Calculated properties

[r2SCAN] AuCu3-type YPd3: lattice constant a = 4.095 Å [expt.: a = 4.068 Å (diffraction)]
[PBEsol] Ca8Mg2Rh, (001) film, about 13 Å thick (on the ordered crystal's own axes): lattice constant a = 5.682 Å, lattice constant b = 18.74 Å, mean distance to the nearest neighbour = 3.068 Å, height between the outermost atoms = 11.88 Å
[r2SCAN] ordered Sn0.5Ge0.5S0.75Se1.25, indium at the germanium position (next to 2 S and 4 Se) in a sheet, 1 in 4: lattice constant a = 6.434 Å, lattice constant b = 7.287 Å, height between the outermost atoms = 3.201 Å, mean distance from the doped site to its 6 nearest neighbours = 2.705 Å, change in area per atom = 0.939 %
[PBEsol] Yb5Cu2Cd (Fmmm): lattice constant a = 10.72 Å, lattice constant b = 10.74 Å, lattice constant c = 13.79 Å